Rb2Zn2ThSeS4 [C2/m] by HSE → computed band-gap energy 2.01 eV
Pd2Cu [I4/mmm], (102) surface by r²SCAN → specific surface energy 1.69 J/m2
lithium selenoindate [I4_1/amd] by HSE → computed band-gap energy 1.11 eV; vs measured: LiInSe2 (Pna21): band gap = 2.8 eV (295 K, optical absorption)
Zr2IrPtAuHg [Amm2] by r²SCAN → heat of formation -0.73 eV atom⁻¹
Dy15H4O15F11 [Cm], Ca on Dy's site by derived from HSE06, and from the study of a defect (r2SCAN, against HSE06's band edges) (remark: 4f levels left out) → energy separation between the dopant's acceptor level and the closer band edge 2.44 eV
Cr5O12 [P213] by r2SCAN+U → bulk modulus 70 GPa
Ir-Zn-Al compound IrZnAl2 [P4/mmm] by r2SCAN+rVV10 → heat of formation -0.42 eV atom⁻¹
LuO(OH) [Pnma] by r²SCAN → mass density 6.86 g/cm^3, ΔE vs. competing phases 69 meV per atom, cohesion energy 5.86 eV atom⁻¹
Cs2TaNbN4 [I-4] by r²SCAN → heat of formation -1.07 eV atom⁻¹
δ′-dititanium nitride (100) surface by GGA-PBEsol → work function 3.32 eV
CdGaAlGeP4 [I-4] by r²SCAN → G 46 GPa, Young's modulus E 117 GPa
lanthanum tin oxide (La2SnO2) [I4/mmm] by r²SCAN → heat of formation -2.74 eV atom⁻¹
titanium vanadium oxide (Ti3V2O9) [C2/c] by HSE → computed minimum direct energy gap 2.35 eV, mass density 4.50 g/cm^3, ΔE vs. competing phases 30 meV per atom; vs measured: density = 4.48 g/cm³ (schreyerite)
ordered BSe0.5S0.5 [Cm] by HSE06+D3 → computed minimum direct energy gap 3.05 eV, computed band gap including spin-orbit coupling 2.87 eV, mass density 3.77 g/cm^3, ΔE vs. competing phases 9 meV per atom
Zr2MoCN [Pmma] by r²SCAN → magnetization M 0.00 μ_B/atom
cesium sodium tin oxide (CsNaSn2O3) [R32] by r²SCAN → magnetization M 0.00 μ_B/atom